| Crystal | Space group | System | observed | Theory | Result |
|---|---|---|---|---|---|
| MoSi2-type TaNi2 | - | - | - | r²SCAN | resistivity times mean free path, ρλ (in the basal plane) 12.24 10⁻¹⁶ Ω m²; resistivity times mean free path, ρλ (along c) 16.18 10⁻¹⁶ Ω m² |
| rock-salt TaC | - | - | plasma energy 7.9 eV (fit to optical phase data) | PBE | density of states within about 0.2 eV of the Fermi level 0.322 states/eV per atom; mean Fermi velocity 9.435 10⁵ m/s; Drude plasma energy (mean over directions) 8.318 eV; resistivity times mean free path, ρλ (mean over directions) 6.931 10⁻¹⁶ Ω m² |
| LiGaSi | F-43m | - | - | PET-OMAD-S (machine-learned potential) | longitudinal speed of sound in a polycrystal 5.793 km/s; transverse speed of sound in a polycrystal 3.458 km/s; elastic Debye temperature 446.1 K |
| Nb | - | - | volume 18.56 Å³/atom (diffraction) | PBEsol | volume 17.5 Å³ per atom |
| ordered Sc0.5Al0.5N | P3m1, #156 | (0001) biaxial strain, ε = -4.5% | - | PET-OMat-S (machine-learned potential) | volume 12.0 Å³ per atom |
| ZnTe | - | (001) biaxial strain, ε = -3.6% | unstrained ZnTe (F-43m): volume 28.08 Å³/atom (diffraction) | PET-MAD-S 1.6+D3(BJ) (machine-learned potential) | volume 27.0 Å³ per atom |
| O3-NaRhO2 | R-3m | -3% biaxial strain in the (0001) plane | - | PBEsol | lowest optical phonon at the zone centre (negative if imaginary) 182.7 cm⁻¹; mean lattice thermal conductivity at 300 K 38.81 W/(m K); lattice thermal conductivity across the c axis at 300 K 53.59 W/(m K); lattice thermal conductivity along the c axis at 300 K 9.245 W/(m K); mean lattice thermal conductivity at 300 K with a single isotope of each element 38.86 W/(m K) |
| Cu2RhAg | P3m1 | - | - | PET-OMat-S (machine-learned potential) | lowest optical phonon at the zone centre (negative if imaginary) 62.34 cm⁻¹ |